Calculated properties

Calculations on Ca₅VO₆ (C2/m, monoclinic) (uniaxially strained by +2% along [010]) with r2SCAN+D3(BJ) (remark: not the ground state) yield a net magnetic moment μ of 0.25 μB per atom.

Calculations on InAl3Sb4 (P3m1) (+3% biaxial strain in the (11-20) plane) with HSE yield an average volume per atom of 32.0 A^3/atom.

With SevenNet-0 (machine-learned potential), we obtain for NaRhF₆ (R3̄, rhombohedral) (-0.8% isotropic strain within the (0001) plane) (remark: doubtful: it relaxed to a cell whose proportions differ from the given one's by over 8%) an average volume per atom of 15.7 A^3/atom.

Calculations on Lu₃GaN (Pm3̄m, cubic) with rev-vdW-DF2 yield a formation energy of -1.06 eV atom⁻¹.

Calculations on Sc₃MgO (Pm3̄m, cubic) with GGA-PBEsol yield an electron-phonon resistivity at 300 K of 24.1 μΩ-cm.

Calculations on NbV2C2 (R-3m) with GGA-PBEsol yield a density of states within about 0.2 eV of the Fermi energy of 0.524 states/eV per atom, a Voigt–Reuss–Hill shear modulus of 137.5 GPa, an aggregate Young's modulus Y (VRH) of 347.9 GPa, a C11 of 483.5 GPa, a C12 of 114.2 GPa and a C13 of 148.5 GPa.

With r²SCAN, we obtain for Si₂Al₃ (R3̄m, rhombohedral) (lattice parameters set to Ga₂Al₃ values) a density of states within about 0.2 eV of the Fermi energy of 0.391 states/eV per atom, an orientationally averaged unscreened plasma frequency of 11.91 eV, an in-plane Drude plasma frequency of 12.05 eV, a c-axis unscreened plasma energy of 11.62 eV, a direction-averaged ρλ of 5.351 10⁻¹⁶ Ω m² and a basal-plane resistivity scaling figure of merit (ρ_0λ) of 5.293 10⁻¹⁶ Ω m².

Calculations on ZrNbAl₄ (F4̄3m, cubic) with GGA-PBEsol (remark: without LO-TO splitting) yield a highest optical phonon frequency at Γ of 524 cm^-1.

Calculations on CdI2-type HfSe₂ with SCAN+rVV10 yield an average volume per atom of 25.0 A^3/atom.

Calculations on ZnTe (F-43m) (-0.5% biaxial strain in the (001) plane) with GGA-PBEsol yield a strain-induced change in total energy of 0.294 meV per atom and an average in-plane stress (tensile positive) of -0.339 GPa.

With PET-OMat-S (machine-learned potential), we obtain for Mo2AlC MAX phase (P63/mmc) an average volume per atom of 13.4 A^3/atom.

With GGA-PBEsol, we obtain for NiSi2 (P4/mmm) an average volume per atom of 12.9 A^3/atom. Measurements on NiSi2 (Fm-3m) find a volume of 13.17 Å³/atom (diffraction).

With r²SCAN, we obtain for Nb₂WMo₃ (Cmm2, orthorhombic) a cell parameter a of 3.188 Å, a lattice constant b of 4.534 Å, a unit cell dimension c of 13.61 Å, a density of 11.10 g/cc and a ⟨d_NN⟩ of 2.728 Å.

Calculations on SrLaAgSe₃ (Cmcm, orthorhombic) with GGA-PBEsol yield a low-frequency dielectric constant of 16.5.

Calculations on HP-Bi2O3 (P31c) (-1.6% biaxial strain in the (0001) plane) with r2SCAN0+SOC yield an average volume per atom of 15.6 A^3/atom. In experiments on unstrained Bi2O3 (P-421c), the volume is 16.88 Å³/atom (diffraction).

Calculations on RbNaBr2 (R-3m) with LDA yield a calculated E_g (direct) of 3.952 eV.

Calculations on Ti₂InS (R3m, rhombohedral) with PET-MAD-S 1.6 (machine-learned potential) yield a C44 of 65.48 GPa, an isotropic Poisson ratio (VRH) of 0.283, a longitudinal sound velocity v_l (polycrystalline) of 5.636 km s⁻¹, a v_t (polycrystal) of 3.101 km s⁻¹ and a Θ_D (elastic) of 395.4 K.

With HSE06+D3(BJ), we obtain for Zr₃S₃Se₂Te (P3m1, trigonal) (-0.8% isotropic strain within the (0001) plane) a calculated band gap of 0.00 eV.

With MACE-MPA-0 (machine-learned potential), we obtain for MoRu (Pmma, orthorhombic) (remark: without LO-TO splitting) a highest optical phonon frequency at Γ of 146 cm^-1.

Calculations on LiCu3O2 (P2) with HSE yield a calculated band gap of 2.56 eV.

Calculations on Ta3MoRu4Au4 (Imm2) with GGA-PBEsol (remark: doubtful: the cell and its end members may not have kept one structure) yield a mixing enthalpy with respect to I4mm TaRuAu and I4mm MoRuAu of 10.98 meV per atom.

Calculations on CoAuIn₄ (P4/mmm, tetragonal) with PET-OMat-S (machine-learned potential) yield a lowest zone-centre optic mode frequency (negative when imaginary) of 65.57 cm^-1.

Calculations on stannite Cu₂CdSnSe₄ (I4̄2m, tetragonal) (-1.2% isotropic strain within the (100) plane) with GGA-PBEsol yield a lowest zone-centre optic mode frequency (negative when imaginary) of 42.49 cm^-1.

With MS-B86bl, we obtain for Au₃Cd (Pm3̄m, cubic) a density of states within about 0.2 eV of the Fermi energy of 0.311 states/eV per atom.